DFT results

crystal & space group & case & experiment & theory & remark & result \\
\hline
Tc$_2$Al(103) surface & I4/mmm & - & - & DFT (PBEsol) & - & surface formation energy 2.90 J/m2 \\
perovskite CdSnO$_3$ & - & - & CdSnO3 (phase not stated): bulk modulus = 185 GPa & r2SCAN+rVV10 & - & B$_0$ 191 GPa \\
Co$_5$B$_2$P & I4/mcm & - & - & r2SCAN meta-GGA & - & net spin moment 0.72 Bohr magnetons per atom \\
baddeleyite-type ScOF & - & - & - & DD-r2SCANH & - & minimum direct energy gap less the fundamental gap with the dielectric-dependent hybrid DD-r²SCANH 0.14 eV \\
CuCd$_2$ & Fddd & - & - & r2SCAN meta-GGA & - & r2SCAN λ⟨ω²⟩ with spin-orbit correction where applied 40 meV²; logarithmic average phonon frequency ω$_{log}$ 6.92 meV \\
CaF2-type PtGa$_2$ & - & - & volume = 17.21 Å³/atom (diffraction) & r2SCAN meta-GGA & - & atomic volume 17.4 Å³/atom \\
antiperovskite Mn$_3$SnN & Pm$\bar{3}$m & - & - & r2SCAN meta-GGA & - & atomic volume 13.7 Å³/atom \\
beta-Si$_3$N$_4$ & - & - & highest zone-centre phonon = 1047 cm⁻¹ (Raman) & HSE06 hybrid DFT & without LO-TO splitting & highest phonon wavenumber at q = 0 (without LO–TO splitting) 1077 cm-1 \\
MgHgTe2 & I-42d & temperature: 300 & - & r2SCAN meta-GGA & - & lattice thermal conductivity along the c axis at 300 K (BTE, r2SCAN) 0.80 W/(m·K) \\
Nd2MgNi2 & P4/mbm & - & - & r2SCAN, from the Fermi surface & - & average plasma frequency ω$_p$ 3.23 eV \\
YAsTe & Pnma & - & - & r2SCAN+rVV10 & - & lattice thermal conductivity κ$_a$ at 300 K from r2SCAN BTE calculations 5.33 W/(m·K); κ$_L$ along b at 300 K (r2SCAN, phonon BTE) 7.24 W/(m·K); lattice thermal conductivity along the c axis at 300 K (BTE, r2SCAN) 4.22 W/(m·K); cutoff MFP giving half of the total lattice thermal conductivity at 300 K by the BTE with the r2SCAN meta-GGA 28.5 nm; average lattice thermal conductivity κ$_L$ at 300 K without isotope scattering (Boltzmann transport equation, r2SCAN) 5.69 W/(m·K); Γ$_{4ph}$/Γ$_{total}$ of heat-carrying phonons at 300 K (r2SCAN, BTE) 5.0 % \\
Fe1 Gd1 O3 & Pnma, No. 62 & - & density = 7.531 g/cm³ (single crystal, X-ray density, X-ray diffraction) & r2SCAN+U & - & D$_{calc}$ 7.51 g/cm^3; signed distance to the hull of all other phases (positive above) -17 meV per atom \\
tetragonal HfO$_2$ & - & - & - & HSE06 with spin-orbit coupling & - & offset of the lowest direct bandgap above the fundamental bandgap (HSE06 hybrid functional with spin–orbit interaction) 0.07 eV; E$_g$(HSE06) − E$_g$(HSE06+SOC) 0.00 eV \\
AsTeSe$_4$ & C2/m & - & - & r2SCAN+D4 & - & net spin moment 0.00 Bohr magnetons per atom \\
Mg$_2$ZnAs$_2$ & P3m1 & - & - & Boltzmann equation in r2SCAN+rVV10 & - & ratio of coherence conductivity κ$_c$ to total lattice thermal conductivity κ$_L$ at 300 K (BTE with the r2SCAN functional) 9.99 %; r2SCAN Boltzmann-transport lattice thermal conductivity anisotropy (highest/lowest direction) at 300 K 1.66; r2SCAN BTE phonon thermal conductivity κ$_{ph}$ in the direction of poorest heat conduction at 300 K 1.43 W/(m·K); mean relative spectral width of the phonon modes at 300 K from Boltzmann transport theory at the r²SCAN level 3.56 %; direction-averaged lattice thermal conductivity κ$_L$ at 300 K from dispersion-corrected r2SCAN 2.07 W/(m·K) \\
Ag$_4$CdGe$_2$S$_7$ & Cc & - & - & r2SCAN+rVV10, harmonic & - & RMS displacement of Ge along one axis at 298 K (r2SCAN+rVV10) 0.119 Å \\
ZnAlAsS & R3m & - & - & r2SCAN meta-GGA & - & lattice thermal conductivity κ$_a$ at 300 K from r2SCAN BTE calculations 17.54 W/(m·K); κ$_L$ along b at 300 K (r2SCAN, phonon BTE) 17.54 W/(m·K); lattice thermal conductivity along the c axis at 300 K (BTE, r2SCAN) 17.58 W/(m·K); cutoff MFP giving half of the total lattice thermal conductivity at 300 K by the BTE with the r2SCAN meta-GGA 181.4 nm; average lattice thermal conductivity κ$_L$ at 300 K without isotope scattering (Boltzmann transport equation, r2SCAN) 18.11 W/(m·K); Γ$_{4ph}$/Γ$_{total}$ of heat-carrying phonons at 300 K (r2SCAN, BTE) 11.4 % \\
CsSO$_2$F & Pnma & - & - & phonons at Γ and the response to a field (r2SCAN) & - & static dielectric constant used in AMSET 5.5; effective PO phonon energy ħω_PO 21 meV \\
FeN$_3$O$_3$Cl & P6$_3$mc & - & - & r2SCAN+U+rVV10 & - & D$_{calc}$ 2.29 g/cm^3; signed distance to the hull of all other phases (positive above) 497 meV per atom \\
BiCuOSe(102) surface & P4/nmm & - & - & r2SCAN meta-GGA & - & IP 4.03 eV \\
SrGa$_2$O$_4$ & P2$_1$/c & - & - & HSE06 hybrid DFT & - & ΔE$_f$ -2.33 eV atom⁻¹ \\
cation-ordered rock-salt Li$_3$NbO$_4$ & - & - & - & r2SCAN meta-GGA & - & Γ$_{4ph}$/Γ$_{total}$ of heat-carrying phonons at 300 K (r2SCAN, BTE) 5.7 % \\
Tl$_2$AlF$_5$·H$_2$O & Cmcm & NM calculation & - & r2SCAN+rVV10 & - & atomic volume 13.3 Å³/atom \\
wolframite InNbO$_4$ & - & - & - & HSE06 hybrid DFT & - & calculated bandgap 4.86 eV \\